r²SCAN predicts that trigonal CSi₃ (P3m1) has a near-Fermi-level density of states (DOS, window half-width ≈ 0.4 eV) of 0.172 states/eV per atom.
RPBE gives Co2FeAl (P4/mmm) a near-Fermi-level density of states (DOS, window half-width ≈ 0.4 eV) of 0.393 states/eV per atom, a spin polarization near E_F of 1.07 % and a largest local spin magnetic moment μ_spin of 2.860 μ_B. Measurements on CoFe0.5Al0.5 (Pm-3m) find an ordered moment of 2.68 μB (film, 10 nm, for Fe, 300 K, XMCD sum rules).
GGA-PBE gives cubic AlOs₂Ta (Fm3̄m) a near-Fermi-level density of states (DOS, window half-width ≈ 0.4 eV) of 0.068 states/eV per atom.
GGA-PBE predicts that a neutral C interstitial defect (Cᵢ) in monoclinic Ru₃WO₈ (P2/m) (24-atom simulation cell) has a near-Fermi-level density of states (DOS, window half-width ≈ 0.4 eV) of 0.488 states/eV per atom.
GGA-PBEsol gives Ga replacing Si (Ga(Si)) in orthorhombic TiGeSi (Fdd2) (1 out of 12) a near-Fermi-level density of states (DOS, window half-width ≈ 0.4 eV) of 0.383 states/eV per atom.
optB88-vdW predicts that monoclinic PtHfSe₃Te (Pm) has a near-Fermi-level density of states (DOS, window half-width ≈ 0.4 eV) of 0.227 states/eV per atom, a G_H of 19.54 GPa, a Young's modulus (Voigt–Reuss–Hill average) of 49.37 GPa and a Poisson's ratio (Voigt–Reuss–Hill average) of 0.263.
GGA-PBEsol predicts that B1 BiY has a near-Fermi-level density of states (DOS, window half-width ≈ 0.4 eV) of 0.167 states/eV per atom.
LDA predicts that hexagonal Co₆WTa (P6̄m2) (with +0.75% equibiaxial strain applied parallel to (0001)) has a near-Fermi-level density of states (DOS, window half-width ≈ 0.4 eV) of 0.913 states/eV per atom.
GGA-PBEsol predicts that Zn replacing Pt (Zn(Pt)) in orthorhombic PdPtSi₂ (Pmc2₁) (25% Zn substitution) has a near-Fermi-level density of states (DOS, window half-width ≈ 0.4 eV) of 0.290 states/eV per atom.
AM05 predicts that ThB6 (Pm-3m) has a near-Fermi-level density of states (DOS, window half-width ≈ 0.4 eV) of 0.252 states/eV per atom.
LDA gives monoclinic Cu₂CdMgO₄ (Pm) a near-Fermi-level density of states (DOS, window half-width ≈ 0.4 eV) of 0.620 states/eV per atom, a spin polarization near E_F of -15.73 % and a largest local spin magnetic moment μ_spin of 0.262 μ_B.
PW91 gives hexagonal Pd₆SiGe₂ (P6̄) a near-Fermi-level density of states (DOS, window half-width ≈ 0.4 eV) of 0.218 states/eV per atom.
GGA-PBEsol gives a 2D slab of TiZr₃Te₄P₂ a near-Fermi-level density of states (DOS, window half-width ≈ 0.4 eV) of 0.416 states/eV per atom and a mixing enthalpy ΔH_mix with respect to Ti₂Te₂P and Zr₂Te₂P in the same 2D structure of 12.03 meV atom⁻¹.
r²SCAN predicts that C replacing N (C(N)) (next to 6 Ti) in tetragonal Nb₂Ti₃ZrN₆ (P4/mmm) (4.17% C substitution) has a near-Fermi-level density of states (DOS, window half-width ≈ 0.4 eV) of 0.409 states/eV per atom.
PW91 gives Heusler InAg₂Li (Fm3̄m) (remark: doubtful) a near-Fermi-level density of states (DOS, window half-width ≈ 0.4 eV) of 0.303 states/eV per atom.
GGA-PBEsol gives a neutral W vacancy defect (Vac(W)) in cubic WTa₇ (Im3̄m) (32-atom simulation cell) a near-Fermi-level density of states (DOS, window half-width ≈ 0.4 eV) of 1.185 states/eV per atom.
LDA gives Sb substituting for S in Cd3SSe2 (P-3m1) (1 in 4) (remark: doubtful: the average over energy may be far from the value at the Fermi level itself, and can even change the other way) a near-Fermi-level density of states (DOS, window half-width ≈ 0.4 eV) of 0.286 states/eV per atom.
GGA-PBE gives Pd replacing Ru (Pd(Ru)) in B2 RuZr (Pm3̄m) (1 out of 16) a near-Fermi-level density of states (DOS, window half-width ≈ 0.4 eV) of 0.429 states/eV per atom.
WC predicts that Bi replacing Si (Bi(Si)) in cubic NiSi₂ (Fm3̄m) (1 out of 16) has a near-Fermi-level density of states (DOS, window half-width ≈ 0.4 eV) of 0.318 states/eV per atom.
LDA gives SiSn (P3m1) (remark: doubtful) a near-Fermi-level density of states (DOS, window half-width ≈ 0.4 eV) of 0.118 states/eV per atom.
PW91 gives monoclinic Mo₃NbAs₄ (Pm) (at a (001) biaxial strain of -1%, indices referred to the ordered structure's axes) a near-Fermi-level density of states (DOS, window half-width ≈ 0.4 eV) of 0.577 states/eV per atom.
r²SCAN predicts that Cl replacing O (Cl(O)) in spinel Ti₂LiO₄ (12.5% Cl substitution) has a near-Fermi-level density of states (DOS, window half-width ≈ 0.4 eV) of 0.476 states/eV per atom.
LDA predicts that orthorhombic LaB₄C₂ (Amm2) (remark: doubtful: the average over energy may be far from the value at the Fermi level itself, and can even change the other way) has a near-Fermi-level density of states (DOS, window half-width ≈ 0.4 eV) of 0.204 states/eV per atom.
r²SCAN gives orthorhombic InCuCoSb (Pmn2₁) a near-Fermi-level density of states (DOS, window half-width ≈ 0.4 eV) of 0.538 states/eV per atom.
GGA-PBE gives a neutral Ti vacancy in TiNiSi2 (Pmmn) (32-atom cell) a near-Fermi-level density of states (DOS, window half-width ≈ 0.4 eV) of 0.467 states/eV per atom.
r²SCAN gives monoclinic Ti₅W₂HfC₈ (C2/m) a near-Fermi-level density of states (DOS, window half-width ≈ 0.4 eV) of 0.249 states/eV per atom.
r²SCAN gives triclinic Os₄Cs₂O₁₁N (P1) (dopants on nearby sites) a near-Fermi-level density of states (DOS, window half-width ≈ 0.4 eV) of 0.497 states/eV per atom and a pair interaction energy (negative = attractive) of 0.265 eV.
LAK predicts that Ba replacing La (Ba(La)) in hexagonal Ir₃LaB₂ (P6/mmm) (16.7% Ba substitution) has a near-Fermi-level density of states (DOS, window half-width ≈ 0.4 eV) of 0.260 states/eV per atom.
AM05 predicts that a neutral Ba vacancy defect (Vac(Ba)) in cubic TaZrBa₂O₆ (Fm3̄m) (40-atom simulation cell) (remark: doubtful) has a near-Fermi-level density of states (DOS, window half-width ≈ 0.4 eV) of 0.143 states/eV per atom.
GGA-PBE predicts that trigonal HfTi₂CN₂ (P3m1) (with +2.4% equibiaxial strain applied parallel to (0001)) has a near-Fermi-level density of states (DOS, window half-width ≈ 0.4 eV) of 0.340 states/eV per atom.
GGA-PBEsol gives orthorhombic Pb₄Pd (Ccce) (remark: doubtful: the average over energy may be far from the value at the Fermi level itself, and can even change the other way) a near-Fermi-level density of states (DOS, window half-width ≈ 0.4 eV) of 0.497 states/eV per atom.
GGA-PBE predicts that Sb replacing Si (Sb(Si)) (next to 4 Ni) in orthorhombic Ni₃CoSi₈ (Pmmm) (1 out of 16) has a near-Fermi-level density of states (DOS, window half-width ≈ 0.4 eV) of 0.255 states/eV per atom.